Calculated properties

[PBEsol on HSE06 bands + SOC] wurtzite zinc oxide: spherically averaged electron mobility μ_n (300 K) = 314.1 cm²/(V s), electron mobility (⊥ c, 300 K) = 339.2 cm²/(V s), electron mobility parallel to c at 300 K = 264.0 cm²/(V s) [observed: electron mobility = 200 cm²/(V s) (zincite, lattice mobility), electron mobility = 150 cm²/(V s) (in the basal plane), electron mobility = 167 cm²/(V s) (along c)]
[r²SCAN] cesium mercury bromide CsHgBr3 (Pm-3m, cubic): volumetric mass density = 5.394 g/cm³, ⟨d_NN⟩ = 3.037 Å, unit cell dimension a = 5.609 Å, ⟨d_NN⟩ (Hg site, 6-fold coordination) = 2.804 Å [observed: a = 5.77 Å (perovskite)]
[PBEsol] wurtzite zinc selenide (P6_3mc, hexagonal), pressurized to 0.5 GPa: relative volume variation = -0.729 %
[CHGNet 0.3.0+D3(BJ) (machine-learned potential)] lead magnesium nitride PbMg2N2 (P-3m1, trigonal) (remark: without LO-TO splitting): ω_max(Γ) = 444 1/cm
[LDA] Ba2PI (R-3m, rhombohedral): minimum optical phonon frequency ω_min at the Γ point (imaginary modes negative) = 63.10 1/cm
[PBEsol] antifluorite magnesium silicide: bulk modulus = 56 GPa [observed: bulk modulus = 57 GPa]
[PBEsol] K (Im-3m), at 2 GPa: unit cell dimension a = 4.714 Å, volumetric mass density = 1.240 g/cm³, ⟨d_NN⟩ = 4.082 Å, smallest first-neighbour distance of potassium = 4.082 Å, maximum distance from K to its first-shell neighbors = 4.082 Å, relative volume variation = -26.23 % [observed: K (Im-3m) at ambient pressure: a = 5.344 Å, density = 860 kg/m³, or 0.86 g/cm³ (at STP)]
[LDA] 2H-silver indium oxide (P6_3/mmc, hexagonal): volume = 14.1 Å³/atom [observed: AgInO2 (R-3m): volume = 14.63 Å³/atom (diffraction)]